First-principles data

r2SCAN meta-GGA predicts that ordered CuAlSe0.5Te1.5 (space group C2) has a computed Eg (direct) of 1.429 eV.
PBEsol0 predicts that C5H3I2N (space group Fmm2) (at 3 GPa) has a computed Eg (direct) of 4.880 eV.
HSE06 hybrid DFT gives ordered Mg0.5Cd0.5S0.25Se0.5Te0.25 (space group Amm2) a computed Eg (direct) of 1.960 eV and a harmonic mean of the directional hole effective masses of 0.408 m_e.
GLLB-SC predicts that Sn3GeO8 (space group Immm) (-2.4% biaxial strain in the (001) plane) has a computed Eg (direct) of 3.792 eV.
DD-RSH-CAM gives ordered RbTa0.5Nb0.5O3 (space group Imm2) (+1.12% shear strain between [010] and [100]) a computed Eg (direct) of 4.782 eV.
PBE0@PBE gives hexagonal Li3Sb (+3.6% biaxial strain in the (0001) plane, other dimensions held) a computed Eg (direct) of 2.983 eV. When Li3Sb (Fm-3m) is measured, the smallest direct gap is 3.1 eV (film, optical).
r²SCAN+rVV10 gives ordered Hf0.5Ti0.5MoO5 (space group P-1) (+2.4% uniaxial strain along [001], other dimensions held) a computed Eg (direct) of 2.625 eV.
HSE06 hybrid DFT gives CrVO4-type GaPO4 (on the lattice of AlPO4) a computed Eg (direct) of 6.062 eV. Experimentally, unstrained GaPO4 (P3121) has a band gap of 7.1 eV.